rVV10 gives ordered BBr₀.₅I₂.₅ (Pm) (under an applied pressure of 8 GPa) a calculated minimum vertical band gap of 1.659 eV.
r²SCAN gives Ca₃SeSiC₂ (Cmmm) (remark: doubtful) a reciprocal of the direction-averaged inverse hole effective mass of 0.741 mₑ.
GGA-PBEsol predicts that Hf₂PdAl₃ (R-3m) has a lowest optical-branch frequency at the BZ center (negative for an imaginary mode) of 107.3 cm^-1.
r²SCAN gives Cs4AuAgAs2 (C2/m) a reciprocal of the direction-averaged inverse hole effective mass of 1.147 mₑ.
PET-OMat-S (machine-learned potential) gives Sc₃PtGa₂Al₃ (P-62m) a V/N of 18 Å³ per atom.
HSE06 gives Na2TeCl2Br4 (I4/m) (remark: doubtful: it relaxed to a cell whose proportions differ from the given one's by over 8%; without LO-TO splitting) a top zone-centre optical mode of 279 cm^-1.
PET-OMat-S (machine-learned potential) predicts that TaNbAgNi (P4mm) has a V/N of 16 Å³ per atom.
WC gives BaSr₂S₃ (Immm) (remark: doubtful: it includes the strain energy of another functional's geometry) a ΔEf of -2.0 eV/atom.
MGGAC gives LaZnAsO (R-3m) a calculated minimum vertical band gap of 1.652 eV. Experimentally, LaZnAsO (tetragonal ZrCuSiAs-type, P4/nmm) has a band gap of 1.5 eV (quoted from earlier work).
MACE-MPA-0 (machine-learned potential) gives K₂Li₂PbO₄ (C2/m) a bulk modulus B0 of 58 GPa.
DD-PBE0 gives As4SiS8 (F-43m) (at 0.5 GPa) a calculated band gap of 1.5 eV.
HSE06 predicts that half-Heusler HfIrSb has an effective mass of electrons of 0.30 mₑ.
r²SCAN+SOC predicts that Mo₂CuAl₉ (P312) has a ΔEf of -0.2 eV/atom.
r²SCAN+D3(BJ)-ATM gives CsCd₂GaSe₄ (I-42m) (remark: doubtful) a ⟨ε∞⟩ of 7.013 and a directionally averaged long-wavelength refractive index of 2.648.
LDA predicts that L12 Pt₃In (under uniaxial strain of +3.6% in the [001] direction) has a V/N of 16 Å³ per atom. As measured, unstrained Pt3In (Pm-3m) has a volume of 15.86 Å³/atom (diffraction).
HSE06 gives SrZnO₂ (strontium zinc oxide) (Pnma) (under an applied pressure of 12 GPa) a calculated band gap of 3.9 eV. In the lab, SrZnO2 (Pnma) shows a band gap of 3.95 eV (nanostructure, optical absorption edge).
r²SCAN gives Cs₂K₂GaI₅ (C2) a V/N of 49 Å³ per atom.
GGA-PBEsol predicts that In₄AlP₃As₂ (R3m) has a ΔEf of -0.2 eV/atom.
GGA-PBEsol predicts that Sr₆Ag₃AlSn₂ (C2) (under uniaxial strain of -1% in the [001] direction) has a calculated band gap of 0.0 eV.
r²SCAN gives CrIr₅ (Cmmm) (remark: without LO-TO splitting) a top zone-centre optical mode of 254 cm^-1.
r²SCAN+rVV10 predicts that VHf₂S₃Se₃ (P3m1) (remark: without LO-TO splitting) has a top zone-centre optical mode of 339 cm^-1.
PET-MAD-S 1.6 (machine-learned potential) predicts that BaMg₂InGa (I4mm) has a bulk modulus B0 of 35 GPa.
M06-2X gives KAlSbH (R3m) (-1% (0001) biaxial strain) a calculated band gap of 4.0 eV.
GGA-PBEsol gives ScCuOS (P4/nmm) an effective mass of electrons of 0.41 mₑ.
GGA-PBEsol gives ordered Ge₀.₇₅Si₀.₂₅ (C2/m) a lowest optical-branch frequency at the BZ center (negative for an imaginary mode) of 62.93 cm^-1, an isotropic average of the lattice thermal conductivity tensor at room temperature of 41.54 W/mK and an average κL at room temperature (isotopically pure) of 47.27 W/mK.
PET-OMat-S (machine-learned potential) predicts that Y₆Zn₂AlIn₃ (I4mm) has an arithmetic mean of the Voigt and Reuss shear moduli of 29.39 GPa, a Young's modulus (Voigt–Reuss–Hill average) of 75.59 GPa, a maximum zone-centre vibrational frequency of the computational cell of 220.8 cm^-1, an enthalpy of mixing ΔH_mix from the P4/mmm end members Y₃ZnAl₂ and Y₃ZnIn₂ of 6.270 meV/atom, a Hill-averaged Poisson ratio of 0.286 and an isotropic aggregate VP of 4.123 km s⁻¹.
r²SCAN gives MgZn2SeTeS (Cm) a V/N of 25 Å³ per atom.
GW (G₀W₀@HSE06) gives ZrGeO₄ (zirconium germanate) (I4₁md) a calculated band gap of 4.5 eV.
GFN1-xTB (tight binding) predicts that BeAg2Br4 (I-42m) has a reciprocal of the direction-averaged inverse hole effective mass of 1.646 mₑ, an arithmetic mean of the Voigt and Reuss shear moduli of 4.16 GPa, a Young's modulus (Voigt–Reuss–Hill average) of 11.57 GPa, a c11 of 19.10 GPa and a c12 of 14.57 GPa.
r²SCAN gives CaPtAs₂O₈ (C2/m) (+2% (001) biaxial strain) a strain energy per atom of 4.004 meV/atom and an average in-plane stress (tensile positive) of 2.464 GPa.
rSCAN predicts that SnHfO₃ (R3m) (input structure in space group R3m) has a ΔEf of -2.7 eV/atom.
HSE06 gives InGa₂AlAs₄ (C2/m) a V/N of 20 Å³ per atom.